First-principles data

At the GGA-PBEsol level, LuScAl2O6 in P4/mmm shows a mean atomic volume of 9.6 Å³/atom.
At the PET-OMat-S (machine-learned potential) level, TiTaGe2Si2 in F222 (-0.75% [100] uniaxial strain) shows an E_strained − E_unstrained of 0.657 meV per atom and a uniaxial stress (tension positive) of -1.877 GPa.
At the GGA-PBE level, Cs2SnPbCl3Br3 in Pm (at p = 3 GPa) shows a calculated smallest valence-to-conduction band gap at the same k-point of 1.088 eV.
At the r²SCAN level, LaAu2Si2 in I4/mmm (-0.5% biaxial strain in the (001) plane) shows an a-axis length of 4.348 Å, a cell parameter along the c axis of 10.29 Å, a mass density of 10.05 g/cm^3, an average nearest-neighbor distance of 2.636 Å, a shortest Au nearest-neighbour distance of 2.581 Å and a largest Au–ligand distance in the first coordination shell of 2.581 Å. Experiment gives unstrained LaAu2Si2 (I4/mmm) a = 4.337, c = 10.18 Å (diffraction).
According to PET-OMAD-S+D3(BJ) (machine-learned potential), GaBNAs in P-6m2 (+2% strain along the [11-20] axis, no transverse cell relaxation) (remark: without LO-TO splitting) has a highest phonon wavenumber at q = 0 (without LO–TO splitting) of 882 1/cm.
According to GGA-PBE, Cs3ClBr2 in P-6m2 has a bulk modulus B of 11 GPa.
At the GGA-PBEsol level, CuTaO3 in R-3c shows a mean atomic volume of 10.9 Å³/atom.
According to MACE-MPA-0 (machine-learned potential), Y2TiAlO6 in P4/mmm (remark: without LO-TO splitting) has a highest phonon wavenumber at q = 0 (without LO–TO splitting) of 711 1/cm.
At the vdW-DF-C09 level, TiSiN2O in Cc (at p = 4 GPa) (remark: doubtful) shows a hole effective mass (harmonic mean over directions) of 2.655 mₑ.
According to Tersoff (force field), 27R-carborundum (biaxially strained by +2% in the (0001) plane) has an E_strained − E_unstrained of 13.95 meV per atom and a mean biaxial stress (tension positive) of 10.99 GPa.
According to PBE+SOC, magnesium telluride (MgTe) in F-43m has a G_H of 13.19 GPa, a Hill Young's modulus E_H of 35.14 GPa, a stiffness matrix element C11 of 45.72 GPa, a stiffness matrix element C12 of 29.58 GPa and a stiffness matrix element C44 of 18.33 GPa.
According to TPSS, Al3NSb2 in P3m1 has an average DOS within approximately ±0.2 eV of the Fermi level of 0.193 states/eV per atom.
At the GGA-PBE level, CaHoPd2 in Fm-3m (+3% (001) biaxial strain, out-of-plane dimension fixed) (remark: not the ground state) shows a magnetic moment of 0.90 Bohr magnetons per atom.
At the GGA-PBE level, YCd2 in P6/mmm (+1.5% biaxial strain in the (11-20) plane) shows a mean atomic volume of 25.1 Å³/atom. Experiment gives unstrained YCd2 (P-3m1) a volume of 24.09 Å³/atom (diffraction).
At the DFT-LDA level, Fe3Co2 in Fmmm shows a magnetic moment of 2.06 Bohr magnetons per atom.
At the GGA-PBE level, triiron tetraselenide (Fe3Se4) in C2/m (spin-polarized, FM) shows a magnetic moment of 0.43 Bohr magnetons per atom. Experimentally, Fe3Se4 (C2/m) has a saturation moment per atom of 0.09857 μB (experimental value quoted from Adachi 1961).